Within DFT (PBEsol), Ti at the Bi position (site 1 of 2) in Bi$_{2}$FeAlO$_{6}$ in R3, No. 146 (1 out of 8) is found to have a unit-cell parameter a of 5.439 angstrom, a unit-cell parameter c of 13.45 angstrom, a mean distance between the dopant and its 6 nearest neighbours of 2.035 angstrom and an atomic volume change ΔΩ/Ω$_{0}$ of -2.043 %.
SnSi$_{2}$Ge$_{3}$ in P3m1, No. 156 was studied in DFT (PBE), where its unit-cell parameter a equals 4.088 angstrom and its unit-cell parameter c equals 20.32 angstrom.
Within r2SCAN meta-GGA, WMoAl10 in P312 is found to have a unit-cell parameter a of 4.868 angstrom and a unit-cell parameter c of 8.822 angstrom.
Cu substituting for Mg (site 2 of 2) in MgTiGeO5 in Amm2 (1 in 6) was studied in DFT (PBEsol), where its unit-cell parameter a equals 9.847 angstrom, its unit cell dimension b equals 3.694 angstrom, its unit-cell parameter c equals 9.729 angstrom, its mean distance between the dopant and its 6 nearest neighbours equals 2.138 angstrom and its atomic volume change ΔΩ/Ω$_{0}$ equals 0.072 %.
Within PBE+D3(BJ), ZrMoTeO$_{8}$ in P3m1, No. 156 is found to have a unit-cell parameter a of 5.831 angstrom, a unit-cell parameter c of 6.240 angstrom, a volumetric mass density of 4.001 g/cm³, an avg. NN distance r$_{NN}$ of 1.809 angstrom and an average interlayer distance d of 6.240 angstrom.
Si4GeSn3 in Cm was studied in DFT (PBE), where its unit-cell parameter a equals 8.423 angstrom, its unit cell dimension b equals 8.351 angstrom and its unit-cell parameter c equals 5.974 angstrom.
When La2Hf2O7 (Fd-3m) is measured, a = 10.773 Å (cubic pyrochlore, 300 K, powder XRD Rietveld). pyrochlore La$_{2}$Hf$_{2}$O$_{7}$ was studied in DFT (PBE), where its unit-cell parameter a equals 10.83 angstrom.
Ga at the Hg position in ordered Hg$_{0.5}$Mg$_{0.5}$S in P3m1, No. 156 (dopant: Ga, 25%) was studied in DFT (PBEsol), where its unit-cell parameter a equals 4.127 angstrom, its unit-cell parameter c equals 6.443 angstrom, its mean distance between the dopant and its 4 nearest neighbours equals 2.332 angstrom and its atomic volume change ΔΩ/Ω$_{0}$ equals -1.236 %.
Within r2SCAN meta-GGA, Cd at the Ag position in SrAgAs in P6$_{3}$/mmc, No. 194 (1 out of 8) is found to have a unit-cell parameter a of 4.566 angstrom, a unit-cell parameter c of 8.375 angstrom, a mean distance between the dopant and its 3 nearest neighbours of 2.663 angstrom and an atomic volume change ΔΩ/Ω$_{0}$ of 1.151 %.
ordered Zr$_{0.25}$Ti$_{0.75}$Si$_{2}$ in Cm, No. 8 was studied in DFT (PBEsol), where its unit-cell parameter a equals 7.131 angstrom, its unit cell dimension b equals 7.175 angstrom and its unit-cell parameter c equals 7.081 angstrom.
Within DFT (PBE), Rb at the K position in KNaTiF$_{6}$ in F-43m, No. 216 (1 out of 4) is found to have a unit-cell parameter a of 8.441 angstrom, a mean distance between the dopant and its 12 nearest neighbours of 3.028 angstrom and an atomic volume change ΔΩ/Ω$_{0}$ of 0.937 %.
Si at the Ga position (next to 4 P) in ordered GaP$_{0.75}$As$_{0.25}$ in P-4m2, No. 115 (1 out of 16) was studied in DFT-LDA, where its unit-cell parameter a equals 3.875 angstrom, its unit-cell parameter c equals 10.70 angstrom, its mean distance between the dopant and its 4 nearest neighbours equals 2.270 angstrom and its atomic volume change ΔΩ/Ω$_{0}$ equals -0.594 %.
Mg at the Ti position (site 2 of 2) in HfTi$_{2}$TaSi$_{8}$ in Pm, No. 6 (1 out of 4) was studied in r2SCAN meta-GGA, where its unit-cell parameter a equals 7.198 angstrom, its unit cell dimension b equals 3.597 angstrom, its unit-cell parameter c equals 7.246 angstrom, its mean distance between the dopant and its 10 nearest neighbours equals 2.744 angstrom and its atomic volume change ΔΩ/Ω$_{0}$ equals 1.935 %.
Within DFT (PBE), SnP2O7 in P-1 is found to have a unit-cell parameter a of 5.161 angstrom, a unit cell dimension b of 6.879 angstrom and a unit-cell parameter c of 8.572 angstrom.
Within r2SCAN meta-GGA, KSrNbPO6 in F-43m is found to have a unit-cell parameter a of 7.578 angstrom.
Within PBE+D3(BJ), ordered InSe$_{0.5}$S$_{0.5}$ in P-6m2, No. 187 is found to have a unit-cell parameter a of 3.945 angstrom and a unit-cell parameter c of 16.42 angstrom.